When CoOF (P2_12_12_1) is calculated with r2SCAN+U, the V/N is 9.8 A^3/atom. When CaMn3O6 (R3) is calculated with r2SCAN, the density is 4.68 g/cm³, the formation energy ΔEcp relative to the most competing phases is 51 meV/atom and the E_coh is 5.20 eV/atom. We ran r2SCAN on La5S8I15 (P1) and found that its formation energy is -1.25 eV/atom. We ran r2SCAN on CaTa2S4 (Pnnm) and found that its density is 6.35 g/cm³ and its E_coh is 5.84 eV/atom. We ran PBE on CaZnF4 (I4_1/a) and found that its formation energy is -3.10 eV/atom. When CaLaIO6 (P-31c) (non-spin-polarized) is calculated with PBE, the density is 4.90 g/cm³ and the E_coh is 4.79 eV/atom. When NiF3 (R-3) (double counting: following, kelvin: 600) is calculated with PBEsol+DMFT at 600 K with no U on the anions, the DMFT magnetic-ion character of the band-edge states (lesser of the two edge values, 0 if there is no gap or a broad band defines it) is 5 %. We ran PBE on LaTeCl (P4/nmm) and found that its calculated minimum direct band gap is 0.69 eV. When FeTiOsO6 (P312) is calculated with r2SCAN+U, the density is 6.85 g/cm³. When CuAlTeS (Pnma) is calculated with PBE, the V/N is 26.1 A^3/atom. When BaSr2Mn3O9 (P4/mmm) is calculated with r2SCAN+U, the formation energy is -2.47 eV/atom. When monoclinic Li2Fe(SO4)2 is calculated with r2SCAN, the V/N is 11.7 A^3/atom. We ran r2SCAN on Mo2Al3Si (C2) and found that its formation energy is -0.31 eV/atom. Experimentally, Ni3Se2 (R32) has a volume of 15.21 Å³/atom (diffraction). When rhombohedral Ni3Se2 (R32) is calculated with r2SCAN, the V/N is 14.9 A^3/atom. When MgAu2O4 (I4_1/a) is calculated with r2SCAN+rVV10, the density is 7.29 g/cm³ and the E_coh is 3.75 eV/atom. When TlFeO2 (Ima2) is calculated with r2SCAN+U, the calculated minimum direct band gap is 2.83 eV.